DFT results

SnSi7C8 in P3m1 by HSE06@PBE -> calculated direct band gap 3.569 eV
silicon dioxide in I4_1/amd by DFT-PBEsol -> calculated direct band gap 6.743 eV [observed: SiO2 (P42/mnm): optical gap = 8.75 eV (single crystal, 290 K, optical absorption threshold)]
In2GaAlO6 in R3, +3% uniaxial strain along [11-20] by DFT (LDA) -> calculated direct band gap 1.971 eV
In5GaAl2N8 in Cm, (001) in-plane biaxial strain of -1.2% by HSE06@PBE -> calculated direct band gap 1.576 eV
zirconium orthosilicate in P2 by revTPSS -> calculated direct band gap 5.183 eV
lithium niobite (LiNbO2), (0001) in-plane biaxial strain of -0.5% by GLLB-SC -> calculated direct band gap 2.392 eV
Cd3In2GeO8 in Cm by PBE0@PBE -> calculated direct band gap 2.741 eV
K2TaNbO6 in P4/mmm, (110) in-plane biaxial strain of -0.5% by rSCAN -> calculated direct band gap 2.390 eV
Cd3ZnS4 in P-43m, (001) in-plane biaxial strain of -1% by DFT-PBEsol -> calculated direct band gap 1.195 eV
BaSnHf2O6 in P4/mmm, under 10 GPa pressure by DFT-PBEsol -> calculated direct band gap 3.168 eV
rock-salt PbTe in Fm-3m by GW (G₀W₀@PBE) -> calculated direct band gap 0.956 eV [observed: smallest direct gap = 0.32 eV (rocksalt, 300 K)]
Ba2SnTiO6 in P4/mmm, +1% uniaxial strain along [100] by PBEsol0 -> calculated direct band gap 4.202 eV
rh-indium sesquioxide by HSE06@PBE -> calculated direct band gap 2.651 eV [observed: In2O3 (cubic bixbyite, Ia-3): band gap = 2.7 eV (single crystal, photoemission)]
Ga2Al2B3As7 in I-4m2, under 5 GPa pressure by PBE+D3 -> calculated direct band gap 0.596 eV
Pb2HfTiO6 in P4mm, (001) in-plane biaxial strain of +3% by hybrid DFT (HSE06) -> calculated direct band gap 4.142 eV
thallous chloride in F-43m by DFT-PBE -> calculated direct band gap 3.339 eV [observed: TlCl (CsCl structure, Pm-3m): smallest direct gap = 3.41 eV (4.2 K, X6+ to X6-)]
GeSi4C5 in R3m by WC -> calculated direct band gap 2.614 eV
WMoTe4 in P-6m2, -3% biaxial strain in the (0001) plane by DFT (LDA) -> calculated direct band gap 0.853 eV
Zn4SSe3 in P-6m2 by DFT (r2SCAN) -> calculated direct band gap 1.066 eV
Ga3AlP4 in P-4m2 by r2SCAN+D3(BJ) -> calculated direct band gap 1.892 eV
epsilon-iron monosilicide, (111) in-plane biaxial strain of +1% by hybrid DFT (HSE06) (remark: doubtful: the k-points may have missed a band edge, or a crossing of bands) -> calculated direct band gap 1.450 eV [observed: unstrained FeSi (P213): smallest direct gap = 0.08 eV (single crystal, 4.2 K, infrared reflectivity and THz spectroscopy)]
Ge2STe in Cm, (100) in-plane biaxial strain of -1% by GW (G₀W₀@PBE) -> calculated direct band gap 0.550 eV
orthorhombic silicon diselenide by HSE06@PBE -> calculated direct band gap 2.862 eV
Bi3SbTe6, 2D sheet, +1.6% in-plane biaxial strain by DFT (r2SCAN) -> calculated direct band gap 1.278 eV
paraelectric lead bismuth niobate, under 4 GPa pressure by optB88-vdW -> calculated direct band gap 1.941 eV
alpha-potassium tetrahydroborate in F-43m, uniaxially strained by +1% along [110] by GW (G₀W₀@PBE) -> calculated direct band gap 9.585 eV
TiGe in F-43m, on the lattice of SnGe by HSEsol -> calculated direct band gap 0.864 eV
Ga4Te3S in P3m1 by PBE+D3(BJ) -> calculated direct band gap 0.498 eV
double perovskite Sr2AlTaO6 in Fm-3m by GW (G₀W₀@PBE) -> calculated direct band gap 5.349 eV
Al5Sb3As2 in I-4m2 by HSE06+D3(BJ) -> calculated direct band gap 1.800 eV
rock-salt sodium hydride, uniaxially strained by -2.4% along [001] by DFT-PBEsol -> calculated direct band gap 4.544 eV
SnGeSe2, 2D sheet by DFT-PBEsol -> calculated direct band gap 1.139 eV